Simulation summary

Fr2ZnTe2 [Ibam] by DFT (r2SCAN) -> volume per atom 45.2 Å^3/atom
2H-TaSe2, +0.8% [1-100] uniaxial strain by HSE06+D3(BJ) -> volume per atom 20.8 Å^3/atom; vs experiment: unstrained TaSe2 (P63/mmc): volume 21.58 Å³/atom (diffraction)
LaAs2O4I [P4/mmm] by SCAN -> volume per atom 16.5 Å^3/atom
SiO2 [P6_322] by DFT (r2SCAN) -> volume per atom 15.7 Å^3/atom; vs experiment: SiO2 (P3221): volume 12.55 Å³/atom (diffraction)
HfTaCoNi [Amm2] by SevenNet-0 (machine-learned potential) -> volume per atom 15.2 Å^3/atom
LaPt3B [Pm-3m] by DFT (r2SCAN) -> volume per atom 17.1 Å^3/atom
Co3Si [P6_3/mmc], +1.2% [0001] uniaxial strain by PET-MAD-S 1.6 (machine-learned potential) -> volume per atom 10.2 Å^3/atom
Y4Te3SeS3 [C2] by DFT (r2SCAN) -> volume per atom 28.5 Å^3/atom
MgZr2Rh [P4mm], +1.5% [110] uniaxial strain by PET-OMAD-S (machine-learned potential) -> volume per atom 19.2 Å^3/atom
LiAgS [F-43m] by rSCAN -> volume per atom 17.9 Å^3/atom
Ga2SnS [I-42d] by hybrid DFT (HSE06) -> volume per atom 25.2 Å^3/atom
PbSn3Se3S [Amm2] by DFT (PBEsol) -> volume per atom 26.1 Å^3/atom
CdSiO3 [Ibam] by DFT (r2SCAN) -> volume per atom 13.4 Å^3/atom; vs experiment: CdSiO3 (P21/c): volume 12.62 Å³/atom (293 K, diffraction)
Sc4Au6CuPd [I4mm] by hybrid DFT (HSE06) -> volume per atom 17.8 Å^3/atom
ZnTe [P63mc], at 4 GPa by hybrid DFT (HSE06) -> volume per atom 27.0 Å^3/atom; vs experiment: ZnTe (F-43m) at ambient pressure: volume 28.22 Å³/atom (diffraction)
delafossite AgAlO2 [R-3m], +0.5% (0001) biaxial strain by PET-OMat-S+D3(BJ) (machine-learned potential) -> volume per atom 11.1 Å^3/atom; vs experiment: unstrained AgAlO2 (P63/mmc): volume 11.09 Å³/atom (diffraction)
GaAlSSe2 [Cc] by PBE0-1/3 -> volume per atom 24.2 Å^3/atom
CaTe [F-43m], at 1.5 GPa by DFT (r2SCAN) -> volume per atom 42.2 Å^3/atom; vs experiment: CaTe (Fm-3m) at ambient pressure: volume 31.93 Å³/atom (diffraction)
La2AgAuIn2Ga4 [C2], -1.6% (001) biaxial strain by hybrid DFT (HSE06) -> volume per atom 21.8 Å^3/atom
NaAg2AlF6 [R-3] by r2SCAN0 -> volume per atom 12.2 Å^3/atom
NbPd4 [I4/m], -1% (001) biaxial strain by hybrid DFT (HSE06) -> volume per atom 15.1 Å^3/atom
NiPt5Cu4Ga2 [C2/m], pressure: 4 GPa by SOGGA -> volume per atom 12.9 Å^3/atom
Al5NP3As [R3m] by DFT (r2SCAN) -> volume per atom 18.8 Å^3/atom
WAg8 [I4/mmm] by hybrid DFT (HSE06) -> volume per atom 17.5 Å^3/atom